Calculated properties

Formula; Space group; System; Functional; Remark; Calculated minimum direct band gap [eV]; expt.
B1 strontium sulphide; -; -; HSE06; -; 3.984; smallest direct gap = 4.83 eV (NaCl type, single crystal, 2 K, direct gap at X point)
Ge₂S₃Se₅Sn₂; Pm, No. 6; isolated sheet, 3L; r2SCAN+rVV10; -; 0.553; -
wolframite-type scandium tantalate; P2/c, No. 13; -; GW (G₀W₀@r2SCAN); -; 6.100; -
copper aluminum telluride (CuAlTe₂); Pm, No. 6; -; HSE06+D3; doubtful; 1.437; CuAlTe2 (I-42d): band gap = 2.06 eV
Cs2Li3At5; C2/m; -; TASK; -; 5.546; -
barite-type ClO₄Tl; -; (001)-oriented surface, t_film = 11.2 Å; HSE06; -; 6.308; -
hafnium titanium oxide Hf₂TiO₆; P4₂/mnm, No. 136; (001)-oriented surface, t_film = 9.4 Å; HISS; -; 5.202; -
Cd₂Mg₂Se₃Te; R3m, No. 160; (112̄0)-oriented surface, t_film = 6.5 Å; r²SCAN; -; 2.308; -
MgZn5Se4Te2; P31m; (10-10) surface, 12.4 Å film; HSE06; -; 2.837; -
strontium tellurate (SrTeO₄); C2/c, No. 15; (001)-oriented surface, t_film = 8.2 Å; HSE03; -; 2.713; -
copper indium sulfide (CuInS₂); Pnma, No. 62; -; BLYP; -; 0.396; CuInS2 (I-42d): band gap = 1.56 eV
potassium scandium selenide KScSe₂; P3̄m1, No. 164; -; LDA; -; 1.619; -
BiS₂Sb₃Te₄; Pm, No. 6; isolated sheet, 2L; HSEsol; -; 0.805; -
gallium aluminum nitride GaAl₂N₃; C2/m, No. 12; (100)-oriented surface, t_film = 18.5 Å; HSE06; -; 3.266; GaAl2N3 (alloy, P63mc): band gap = 4.87 eV (film, optical transmittance and reflectance)
zirconium(IV) sulfide (ZrS₂); R3̄m, No. 166; isolated sheet, 2L; vdW-DF3-opt1; -; 1.567; -
AlAsGaN; Pmn2₁, No. 31; (110)-oriented surface, t_film = 12.6 Å; HSE06; -; 0.812; -